{"formula": "orthorhombic In₂N₆Sc₃Y", "sg": "#38", "case": "-2.4% isotropic strain within the (001) plane", "xc": "r²SCAN", "volume [Å³/atom]": 12.1}
{"formula": "orthorhombic C₄H₁₀NO₅Re", "sg": "#29", "case": "under 1 GPa pressure", "lab value": "C4H10NO5Re (Pca21) at ambient pressure: volume 9.40 Å³/atom (100 K, diffraction)", "xc": "rVV10", "volume [Å³/atom]": 8.8}
{"formula": "cubic Au₃Sb", "sg": "#221", "xc": "PET-OMat-S (machine-learned potential)", "volume [Å³/atom]": 20.0}
{"formula": "WS2", "sg": "P-6m2", "case": "+1.5% biaxial strain in the (0001) plane", "lab value": "unstrained WS2 (R3m): volume 17.74 Å³/atom (diffraction)", "xc": "HSE06+D3", "volume [Å³/atom]": 18.9}
{"formula": "TiZrS2Se2", "sg": "P-3m1", "xc": "rVV10", "volume [Å³/atom]": 22.6}
{"formula": "rhombohedral CdPb₄S₂Se₃", "sg": "#166", "xc": "r²SCAN", "volume [Å³/atom]": 26.9}
{"formula": "rhombohedral BiCa₂O₆Pb", "sg": "#146", "xc": "GGA-PBEsol", "volume [Å³/atom]": 14.5}
{"formula": "triclinic C₁₀H₁₄O₄Pt", "sg": "#2", "case": "under 2 GPa pressure", "lab value": "C10H14O4Pt (P-1) at ambient pressure: volume 9.54 Å³/atom (200 K, diffraction)", "xc": "rVV10", "volume [Å³/atom]": 8.3}
{"formula": "hexagonal AlB₅N₅P", "sg": "#187", "xc": "rev-vdW-DF2", "volume [Å³/atom]": 12.3}
{"formula": "C5H7F2N5", "sg": "Pnma", "xc": "rVV10", "volume [Å³/atom]": 8.9}
{"formula": "orthorhombic LaPdSi₂", "sg": "#63", "xc": "r2SCAN+SOC", "volume [Å³/atom]": 19.7}
{"formula": "CuSn2Sb3", "sg": "Cm", "xc": "GGA-PBEsol", "volume [Å³/atom]": 31.0}
{"formula": "Ac2Y4O8IBr", "sg": "I4/mmm", "xc": "MACE-MPA-0+D3(BJ) (machine-learned potential)", "volume [Å³/atom]": 18.7}
{"formula": "monoclinic BiO₅Tl₂", "sg": "#15", "case": "ε_[100] = -2.25%, uniaxial", "xc": "GGA-PBEsol", "volume [Å³/atom]": 15.1}
{"formula": "HfO", "sg": "P-62m", "case": "-2% uniaxial strain along [11-20]", "xc": "HSE", "volume [Å³/atom]": 12.3}
{"formula": "tetragonal Co₃Fe₇Ni₃Pd", "sg": "#99", "xc": "r²SCAN", "remark": "doubtful: it relaxed to a cell whose proportions differ from the given one's by over 8%", "volume [Å³/atom]": 11.8}
{"formula": "hexagonal CPbY₂", "sg": "#194", "xc": "r2SCAN+SOC", "volume [Å³/atom]": 22.9}
{"formula": "monoclinic Al₂BInN₄", "sg": "#10", "xc": "PET-OMat-S (machine-learned potential)", "volume [Å³/atom]": 9.4}
{"formula": "orthorhombic AsB₅N₃P", "sg": "#44", "xc": "PET-MAD-S 1.6 (machine-learned potential)", "volume [Å³/atom]": 8.3}
{"formula": "hexagonal CuGaHf", "sg": "#189", "xc": "GGA-PBEsol", "volume [Å³/atom]": 15.5}
{"formula": "hexagonal Al₃CuNiPdZr₃", "sg": "#174", "case": "-0.75% isotropic strain within the (112̄0) plane", "xc": "HSE", "volume [Å³/atom]": 16.5}
{"formula": "trigonal Ge₅SiSn₆", "sg": "#156", "case": "-1.6% isotropic strain within the (0001) plane", "xc": "GFN1-xTB (tight binding)", "volume [Å³/atom]": 27.9}
{"formula": "tetragonal Mg₂N₄SiSn", "sg": "#82", "xc": "MACE-MPA-0+D3(BJ) (machine-learned potential)", "volume [Å³/atom]": 12.3}
{"formula": "orthorhombic Ag₃SnSr₄", "sg": "#25", "case": "+3% isotropic strain within the (001) plane", "xc": "GGA-PBEsol", "volume [Å³/atom]": 32.4}